{"formula": "As2 Au1 Co1", "sg": "#164", "xc": "GGA-PBE", "lattice parameter along the a axis [Å]": 3.846, "lattice parameter c [Å]": 5.326}
{"formula": "rhombohedral BaTiO3", "case": "In incorporated on the Ti sublattice (In_Ti), dopant: In, 14.3%", "xc": "GGA-PBEsol", "lattice parameter along the a axis [Å]": 5.699, "lattice parameter c [Å]": 6.991, "mean dopant-site bond length (CN = 3) [Å]": 2.141, "volumetric strain based on volume per atom [%]": 1.969}
{"formula": "As2 S3", "sg": "#14", "xc": "PBE+D3(BJ)", "lattice parameter along the a axis [Å]": 4.040, "b-axis length [Å]": 9.384, "lattice parameter c [Å]": 12.24, "density ρ [g/cc]": 3.721, "mean nearest-neighbour distance [Å]": 2.297, "lattice parameter β (conventional cell) [°]": 108.8, "measured": "a = 4.22, b = 9.57, c = 11.46 Å (monoclinic layered orpiment, powder XRD, on the paper's own axes), density = 3.49 g/cm³ (auripigment (orpiment))"}
{"formula": "δ-Al3Ni2", "case": "Ga incorporated on the Al sublattice (Ga_Al) (11-fold site), 1 in every 18 substituted", "xc": "GGA-PBE", "lattice parameter along the a axis [Å]": 4.033, "lattice parameter c [Å]": 4.929, "mean dopant-site bond length (CN = 11) [Å]": 2.690, "volumetric strain based on volume per atom [%]": 0.090}
{"formula": "S1 Sb4 Se1 Te4", "sg": "#8", "xc": "PBE+D3(BJ)", "lattice parameter along the a axis [Å]": 19.48, "b-axis length [Å]": 4.168, "lattice parameter c [Å]": 7.216, "density ρ [g/cc]": 6.335, "mean nearest-neighbour distance [Å]": 2.899, "lattice parameter β (conventional cell) [°]": 97.14}
{"formula": "PtHgSn", "sg": "F-43m", "xc": "GGA-PBEsol", "lattice parameter along the a axis [Å]": 6.395}
{"formula": "perovskite BaSnO3", "case": "Tl incorporated on the Ba sublattice (Tl_Ba), 1 in every 8 substituted", "xc": "GGA-PBEsol", "lattice parameter along the a axis [Å]": 4.127, "mean dopant-site bond length (CN = 12) [Å]": 2.917, "volumetric strain based on volume per atom [%]": -0.588}
{"formula": "In3GaTeSe3", "sg": "P3m1", "xc": "PBE+D3(BJ)", "lattice parameter along the a axis [Å]": 4.040, "lattice parameter c [Å]": 16.54}